## Zn₂PF (space group P2₁, No. 4)
HSE06 results
calculated electronic band gap: 2.44 eV

## lead scandium antimonate (space group Fm3̄m, No. 225)
HSE06 results
calculated electronic band gap: 3.89 eV

## Ag2SeO3 (space group P31m)
HSE06 results
calculated electronic band gap: 2.71 eV
experimental value: Ag2SeO3 (P21/c): band gap 3.72 eV (powder, diffuse reflectance)

## rhombohedral double perovskite Ba₂BiTaO₆
DD-RSH-CAM with spin-orbit coupling results
calculated electronic band gap: 3.70 eV
experimental value: Ba2BiTaO6 (R-3): band gap 3.2 eV (film, 40 nm, optical absorption)

## PbPdF₆ (space group R3̄, No. 148)
G0W0 with spin-orbit coupling results
calculated electronic band gap: 4.24 eV

## IClF₂ (space group Pnma, No. 62)
HSE06 results
calculated electronic band gap: 3.02 eV

## Ba₃SnSi₂O₉ (space group C2/c, No. 15)
HSE06 results
calculated electronic band gap: 4.80 eV

## CoNi₂Ga₂Ge (space group Cmmm, No. 65)
r2SCAN results
calculated electronic band gap: 0.00 eV

## thortveitite-type scandium disilicate
HSE06 results
calculated electronic band gap: 6.39 eV

## PaCoC₂ (space group Amm2, No. 38)
r2SCAN results
calculated electronic band gap: 0.00 eV

## ScMg₆In₃B₈ (space group P6̄m2, No. 187)
r2SCAN results
calculated electronic band gap: 0.00 eV

## FeCo₂P₆ (space group Pnnm, No. 58)
HSE06 results
calculated electronic band gap: 1.09 eV

## CsSnI3 (space group P4/mbm)
HSE06 results
calculated electronic band gap: 0.72 eV

## Ca3PCl3 (space group Pm-3m)
HSE06 results
calculated electronic band gap: 2.75 eV

## lutetium oxyiodide (space group P4/nmm, No. 129)
DD-RSH-CAM with spin-orbit coupling results
calculated electronic band gap: 4.75 eV

## TiIrGe (space group Pnma, No. 62)
r2SCAN results
calculated electronic band gap: 0.00 eV
experimental value: band gap 0 eV (a metal, no gap)

## MgNiZn₂ (space group Fm3̄m, No. 225)
PBEsol results
calculated electronic band gap: 0.00 eV

## Li2TiF6 (space group P42/mnm)
HSE06 results
calculated electronic band gap: 6.79 eV

## calcium silicon nitride (space group I4̄2d, No. 122)
DD-RSH-CAM results
calculated electronic band gap: 6.31 eV
experimental value: CaSiN2 (orthorhombic, Pbca): optical gap 4.16 eV (approximate value, diffuse reflection spectrum)

## EuHfZr2N4 (space group R3m)
r2SCAN results
calculated electronic band gap: 0.00 eV

## ordered MnSe₀.₇₅S₀.₂₅ (space group Pmm2, No. 25)
HSE06 results
calculated electronic band gap: 2.06 eV

## CsLi₂BaCl₅ (space group P4/mmm, No. 123)
HSE06 results
calculated electronic band gap: 6.35 eV

## YZnAlC₂ (space group P3m1, No. 156)
DD-r2SCANH with spin-orbit coupling results
calculated electronic band gap: 0.94 eV

## Li3CuO2 (space group Ibam)
HSE06 results
calculated electronic band gap: 3.15 eV

## rubidium azide (space group C2/m, No. 12)
HSE06 results
calculated electronic band gap: 5.42 eV

## aluminium chloride (space group P6₃/mmc, No. 194)
HSE06 results
calculated electronic band gap: 5.33 eV

## K₂MgCl₄ (space group I4/mmm, No. 139), start: r²SCAN
GW (G₀W₀@r2SCAN) results
calculated electronic band gap: 8.33 eV

## RbNaTe (space group P63/mmc)
HSE06+D3 results
calculated electronic band gap: 2.67 eV

## Fr₂SnBi₂ (space group C2/m, No. 12)
r2SCAN+rVV10 results
calculated electronic band gap: 0.00 eV

## Ra₂SrI₆ (space group P6̄2m, No. 189)
HSE06 results
calculated electronic band gap: 3.75 eV

## Na₂AgSbS₃ (space group P2₁/m, No. 11)
DD-r2SCANH with spin-orbit coupling results
calculated electronic band gap: 3.28 eV

## zinc chloroborate (space group R3c, No. 161)
HSE06 results
calculated electronic band gap: 6.83 eV